Computed values

1. tungsten dinitride (P6$_3$/mmc), (11-20) facet, 8.8 Å thick layer: DFT (PBE) E$_{vac}$ − E$_F$ 3.9 eV
2. CsErSe4 (P4/nbm), (100) face, 6.1 Å thick layer: MACE-MPA-0 (machine-learned potential) (remark: not the ground state) specific surface energy 0.4 J m-2
3. thallium bismuth selenide (R-3m), neutral native bismuth interstitial (Bi$_{\mathrm{i}}$), 28-site supercell, all Δμ = 0 relative to the elemental phases: DFT (PBE) formation enthalpy 2.1 eV
4. ferroelectric sodium nitrite: DFT (PBEsol) low-frequency dielectric constant 5; vs experimental value: static permittivity = 8
5. CuAu-ordered GaInP$_2$, substitutional tin impurity at the indium site (Sn$_{\mathrm{In}}$), 1 in every 8 substituted: DFT (PBE) substitution energy E$_{sub}$ 1.2 eV
6. InGaPAs (Pm), (010) surface, 18.3 Å film: WC ionization potential 5.0 eV
7. 3R-molybdenum ditelluride, 2D sheet, 3-layer-thick film: PBE0@PBE calculated band gap 1.9 eV; vs experimental value: MoTe2 (P63/mmc): optical gap = 1.1 eV (nanostructure, 1 layer, absorption spectrum)
8. Sn$_3$SSe$_5$, 2D sheet: DFT (PBEsol) reciprocal of the direction-averaged inverse hole effective mass 0.378 m0
9. Au$_2$Na$_5$KO$_2$ (I4/mmm): DFT (PBE) (remark: doubtful: the cell and its end members may not have kept one structure) enthalpy of mixing ΔH$_{mix}$ from the Pm-3m end members K$_3$AuO and Na$_3$AuO 21.09 meV atom⁻¹
10. titanium nitride, substitutional manganese impurity at the titanium site (Mn$_{\mathrm{Ti}}$), 1 in every 16 substituted: DFT (PBE) (remark: doubtful: a missing or small moment may come from starting with too little spin, or none) density of electronic states g(E) within roughly 0.4 eV on either side of the Fermi level 0.495 states/eV per atom
11. InAu$_3$ (Pmmn), (100) facet, 7.1 Å thick layer: DFT (PBEsol) average nearest-neighbor distance ⟨d$_{NN}$⟩ 2.906 Å, slab thickness d between the centres of the outermost atoms 5.043 Å, shortest interatomic distance 2.871 Å
12. Cu2O (Pn-3m), (111) surface, 4.9 Å film: DFT (PBEsol) ionization potential 5.3 eV; vs experimental value: ionisation energy = 5.62 eV (cuprite, simple cubic, (111) face, 300 K, photoemission with 6 eV laser light)
13. Ge$_2$Si$_4$C (Cm), substitutional gallium impurity at the germanium site (Ga$_{\mathrm{Ge}}$) (next to 2 Ge and 2 Si), 8.33% Ga doping: PBE+D3 density of electronic states g(E) within roughly 0.4 eV on either side of the Fermi level 0.073 states/eV per atom
14. Ti$_5$HfN$_6$ (P2/m), substitutional lead impurity at the titanium site (Pb$_{\mathrm{Ti}}$) (site 3 of 3), 10% Pb doping: DFT (PBEsol) a 5.357 Å, lattice parameter b 3.086 Å, lattice parameter c 7.461 Å, doped-site bond distance d$_{avg}$, averaged over the 6 nearest neighbours 2.354 Å, relative change in volume per atom 6.161 %
15. FeLiP (P4/nmm), substitutional arsenic impurity at the phosphorus site (As$_{\mathrm{P}}$), 1 in every 8 substituted: rev-vdW-DF2 (remark: doubtful) density of electronic states g(E) within roughly 0.4 eV on either side of the Fermi level 0.497 states/eV per atom
16. Sn2ZrTiO6 (P4mm): LDA+U (remark: doubtful: it relaxed to a cell whose proportions differ from the given one's by over 8%) calculated band gap 1.5 eV
17. bismuth oxysulfide (I4/mmm), (100) facet, 7.6 Å thick layer: DFT (PBE) (remark: doubtful: it includes the strain energy of another functional's geometry) specific surface energy 0.4 J m-2
18. fergusonite yttrium niobate: DFT (PBEsol) formation energy -3.3 eV atom⁻¹
19. Ga$_8$Se$_5$S$_3$ (P1), substitutional bromine impurity at the sulfur site (Br$_{\mathrm{S}}$) (site 2 of 3), 1 in every 6 substituted: PBE+D3(BJ) substitution energy E$_{sub}$ 1.1 eV
20. Ga$_2$TeSe (R3m), 2D sheet, layer count 1: DFT-LDA (remark: doubtful) electron affinity 4.2 eV
21. Sn4S7Se (Cm), sheet, 2 layers: PBE+D3(BJ) (remark: doubtful) electron affinity 5.3 eV
22. Pd$_6$GeSi$_2$ (P3): SCAN density of electronic states g(E) within roughly 0.4 eV on either side of the Fermi level 0.213 states/eV per atom
23. In3AlAs3Bi (Amm2), Se substituting for Bi, 1 in 4: PET-OMat-S (machine-learned potential) substitution energy E$_{sub}$ -1.7 eV
24. B3 aluminum phosphide, (110) facet, 11.6 Å thick layer: rSCAN ionization potential 6.1 eV
25. chromium tetraboride (Immm): DFT (PBEsol) formation energy -0.3 eV atom⁻¹
26. GeSi$_3$O$_8$ (P2/m), neutral vacancy on the silicon sublattice (V$_{\mathrm{Si}}$) (site 2 of 2), 48-atom host supercell: DFT (PBEsol) (remark: doubtful: the moment doesn't fit the electron count, so bands are partly filled on this k-mesh) net spin magnetisation per cell 2.978 μB, largest atomic spin magnetic moment 0.296 μB
27. SnBa (Cmcm): DFT (PBE) density of electronic states g(E) within roughly 0.2 eV on either side of the Fermi level 0.407 states/eV per atom, average band velocity magnitude at E$_F$ 3.438 10⁵ m/s
28. nickel trialuminide (C2/m), (010) facet, 5.6 Å thick layer: DFT-LDA specific surface energy 1.4 J m-2
29. Co$_7$Rh$_3$ (P3m1), substitutional iron impurity at the cobalt site (Fe$_{\mathrm{Co}}$) (site 2 of 7), 4.76% Fe doping: r2SCAN meta-GGA density of electronic states g(E) within roughly 0.4 eV on either side of the Fermi level 0.950 states/eV per atom, spin polarization near the Fermi level -42.53 %, net spin magnetisation per cell 44.48 μB, largest atomic spin magnetic moment 2.918 μB
30. GeSb$_2$S$_2$Te$_2$ (R3m), 2D sheet, layer count 1: SevenNet-0 (machine-learned potential) (remark: doubtful: it includes the strain energy of another functional's geometry) formation energy -0.2 eV atom⁻¹
31. Cd$_4$CsAs$_3$ (R-3m), (11-20) facet, 4.5 Å thick layer: PET-OMAD-S (machine-learned potential) specific surface energy 0.4 J m-2
32. ZnCdGe$_2$O$_6$ (R3), neutral cadmium-on-zinc antisite defect (Cd$_{\mathrm{Zn}}$), 40-site supercell, all Δμ = 0 relative to the elemental phases: SevenNet-0 (machine-learned potential) formation enthalpy 0.6 eV